DFT results

GGA-PBEsol run on trigonal Li2SnO2 (P-3m1) finished: electron effective mass m* = 0.52 m_e
DFT-LDA run on monoclinic Al6Se7 (P2_1/m) (remark: doubtful: it includes the strain energy of another functional's geometry) finished: formation energy per atom = -0.67 eV/atom
GGA-PBE run on ZrWO4 (P2/c) finished: average volume per atom = 13.7 A^3/atom
HSE06@PBE run on trigonal ordered GaTe0.25Se0.75 (P-3m1), 17% unlike-species pairs, P-3m1 ordering finished: calculated energy gap = 1.08 eV
DFT-LDA run on monoclinic SnTiS2Se2 (P2/m) finished: average volume per atom = 21.3 A^3/atom
PET-MAD-S 1.6 (machine-learned potential) run on ScZn3B (Pm-3m) finished: average volume per atom = 14.5 A^3/atom
GGA-PBE run on tetragonal BaZnSbF (P4/nmm) finished: mass density = 5.772 g/cm3, mean nearest-neighbour (NN) spacing = 2.729 Å, lattice parameter a = 4.482 Å, cell length c = 9.839 Å, avg. NN distance at the Sb site (4 neighbors) = 2.777 Å; vs lab value: a = 4.438 Å (powder)
GGA-PBEsol run on K2Ag2SeTe (P4mm), +1.6% uniaxial strain along [001] finished: strain energy per atom = 0.582 meV atom⁻¹, stress along the uniaxial loading direction (positive for tension) = 0.440 GPa
PET-MAD-S 1.6 (machine-learned potential) run on trigonal PbCa2F6 (P-3m1) finished: average volume per atom = 14.8 A^3/atom
MS2 run on CsCl-type ScAl finished: mean density of states in a window of roughly ±0.2 eV centred on EF = 0.345 states/eV per atom, average Fermi velocity = 5.090 10⁵ m/s, G_Hill = 47.75 GPa, Young's modulus (Voigt–Reuss–Hill average) = 119.8 GPa, C11 = 98.78 GPa, C12 = 72.50 GPa
BLYP run on tetragonal RhCuAl4 (I422), -2% [001] uniaxial strain (remark: doubtful: the k-mesh, or the interpolation on it, may be too coarse) finished: mean density of states in a window of roughly ±0.2 eV centred on EF = 0.365 states/eV per atom
GFN1-xTB (tight binding) run on hexagonal indium nitride, -1.5% (11-20) biaxial strain finished: strain energy per atom = 3.162 meV atom⁻¹, average in-plane stress (tensile positive) = -1.958 GPa
GGA-PBEsol run on CsCl-type thallium bromide (Pm-3m), using the TlI cell parameters finished: mean nearest-neighbour (NN) spacing = 3.576 Å, avg. NN distance at the Br site (8 neighbors) = 3.576 Å
SevenNet-l3i5 (machine-learned potential) run on Ti4CN3 (Cmmm), +1% biaxial strain in the (100) plane finished: average volume per atom = 9.9 A^3/atom
PBE+SOC run on titanium diselenide, 2D sheet finished: mean density of states in a window of roughly ±0.2 eV centred on EF = 0.305 states/eV per atom
PET-OMAD-S (machine-learned potential) run on rhombohedral Li7NbO6 (R3), +1% (10-10) biaxial strain finished: average volume per atom = 9.3 A^3/atom
HSE06@PBE run on hexagonal Y3CCl5 (P-62m) finished: calculated lowest direct bandgap = 1.958 eV
GGA-PBE run on rhombohedral ordered Ge0.125Si0.875C (R3m), -1% [0001] uniaxial strain finished: mh* (harmonic average over directions) = 0.646 m_e, strain energy per atom = 1.749 meV atom⁻¹, stress along the uniaxial loading direction (positive for tension) = -5.174 GPa
DFT-LDA run on hexagonal AlCu (P-6m2) finished: mean density of states in a window of roughly ±0.2 eV centred on EF = 0.225 states/eV per atom, average Fermi velocity = 8.205 10⁵ m/s
r²SCAN run on Pb2SO5 (C2/m) finished: average volume per atom = 15.7 A^3/atom; vs lab value: volume 15.39 Å³/atom (diffraction)
r²SCAN run on AuGaS2 (P3m1), on the lattice of AuInS2 finished: calculated energy gap = 0.00 eV
PBE+U run on monoclinic AgNiZr2F11 (C2/m) finished: lattice parameter a = 9.316 Å, lattice constant b = 6.896 Å, cell length c = 7.842 Å, conventional-cell β = 115.7 deg
r²SCAN run on cubic magnesium fluoride (Pa-3), at 5 GPa finished: calculated lowest direct bandgap = 8.323 eV; vs lab value: MgF2 (P42/mnm) at ambient pressure: optical gap 11.8 eV (single crystal)
GGA-PBE run on orthorhombic PbGe9 (Imm2) finished: G_Hill = 35.93 GPa, Young's modulus (Voigt–Reuss–Hill average) = 87.85 GPa, ν (Hill average) = 0.223, polycrystalline longitudinal elastic wave velocity vl = 4.261 km/s, polycrystalline shear wave velocity = 2.546 km/s, Debye characteristic temperature from elastic data = 283.9 K
r²SCAN run on Hf2CTa (Imm2) finished: mean density of states in a window of roughly ±0.2 eV centred on EF = 0.761 states/eV per atom, average Fermi velocity = 2.763 10⁵ m/s
GGA-PBEsol run on spinel MgRh2O4, -1% [001] uniaxial strain finished: average volume per atom = 11.0 A^3/atom; vs lab value: unstrained MgRh2O4 (Fd-3m): volume 11.08 Å³/atom (diffraction)
GGA-PBEsol run on hexagonal Cr3Ge2 (P-6m2) finished: C33 = 366.2 GPa, C44 = 58.31 GPa, ν (Hill average) = 0.336, polycrystalline longitudinal elastic wave velocity vl = 6.261 km/s, polycrystalline shear wave velocity = 3.115 km/s, Debye characteristic temperature from elastic data = 437.3 K
GW (G₀W₀@PBEsol) run on orthorhombic ordered Sn0.5Si0.5O2 (Cmmm), using the SnGeO4 cell parameters finished: calculated energy gap = 2.28 eV
PET-OMAD-S (machine-learned potential) run on monoclinic cesium selenide (P2_1/c) finished: average volume per atom = 42.3 A^3/atom
GGA-PBE run on trigonal ZrPb3S4Se4 (P3m1), using the ZrSn3S4Se4 cell parameters finished: mean density of states in a window of roughly ±0.4 eV centred on EF = 0.365 states/eV per atom
GGA-PBE run on orthorhombic ordered VTa0.5Nb0.5O4 (C222) finished: mean density of states in a window of roughly ±0.4 eV centred on EF = 0.487 states/eV per atom, spin polarization near the Fermi level = 89.32 %, largest local spin magnetic moment μ_spin = 1.767 Bohr magnetons
GGA-PBE run on orthorhombic ordered CsTa0.5Nb0.5O3 (Pmm2) (remark: doubtful) finished: electron effective mass m* = 0.52 m_e